Compound & Symmetry & Case & Theory & Remark & Bulk modulus B [GPa] & experiment \\
\hline
KPb$_2$ & Fd-3m, No. 227 & - & GGA-PBE & - & 23 & - \\
C$_3$Si & P-4m2, No. 115 & - & GGA-PBEsol & - & 289 & - \\
Mg$_2$Cu$_4$S$_3$Se$_3$ & P3m1, No. 156 & - & PET-MAD-S 1.6 (machine-learned potential) & - & 67 & - \\
Mn & Im-3m, No. 229 & - & LDA & not the ground state; doubtful & 328 & Mn (I-43m): bulk modulus = 118 GPa (293 K) \\
Cu$_2$ZrSb$_2$ & P-3m1, No. 164 & - & PET-OMAD-S (machine-learned potential) & - & 68 & - \\
SrFCl & P4/nmm, No. 129 & - & LDA & - & 64 & bulk modulus = 53.7 GPa \\
Pt$_2$Co$_3$Si$_{10}$ & R-3m, No. 166 & - & PET-OMat-S (machine-learned potential) & - & 142 & - \\
body-centered cubic W & - & - & GFN1-xTB (tight binding) & - & 284 & bulk modulus = 310 GPa (bcc) \\
W$_3$SnS$_4$Se$_4$ & Pmm2, No. 25 & - & GFN1-xTB (tight binding) & doubtful: it relaxed to a cell whose proportions differ from the given one's by over 8% & 55 & - \\
Rb$_2$Sn$_2$O$_5$ & P4/mmm, No. 123 & - & optB88-vdW & - & 73 & - \\
TiNiSi$_2$ & P4/mmm, No. 123 & - & GGA-PBEsol & - & 171 & - \\
KTlIn$_2$C$_2$ & P-6m2, No. 187 & - & GGA-PBEsol & - & 52 & - \\
La$_3$Mg & Pm-3m, No. 221 & - & MACE-MPA-0 (machine-learned potential) & - & 24 & - \\
L12 Fe$_3$Ga & Pm-3m, No. 221 & - & GGA-PBE & - & 171 & - \\
TaSi$_5$C$_6$ & P31m, No. 157 & - & PET-OMat-S (machine-learned potential) & - & 198 & - \\
MoFe2Al & Fm-3m & - & GGA-PBE & not the ground state & 225 & - \\
ScAgO3 & Pm-3m & - & GGA-PBEsol & - & 165 & - \\
TiTaSi2 & P-6m2 & - & PET-OMAD-S (machine-learned potential) & - & 162 & - \\
Pb$_2$ZrHfO$_6$ & P4/mmm, No. 123 & in the unit cell of Pb$_2$ZrTiO$_6$ & GGA-PBE & - & 216 & - \\
bct Sn & I4/mmm, No. 139 & I4/mmm before relaxation & GGA-PBEsol & - & 56 & bulk modulus = 56.65 GPa (body-centered tetragonal, high-pressure phase, extrapolated to zero pressure, diamond anvil XRD) \\
CdAlS$_2$F & P4/mmm, No. 123 & - & GGA-PBEsol & - & 99 & - \\
Sc$_2$ZnSiO$_6$ & P-6m2, No. 187 & - & MACE-MPA-0 (machine-learned potential) & - & 109 & - \\
Zn3SSeTe & Imm2 & - & PET-OMat-S (machine-learned potential) & - & 54 & - \\
Pb2TiVO6 & P4/mmm & - & PET-OMat-S (machine-learned potential) & - & 165 & - \\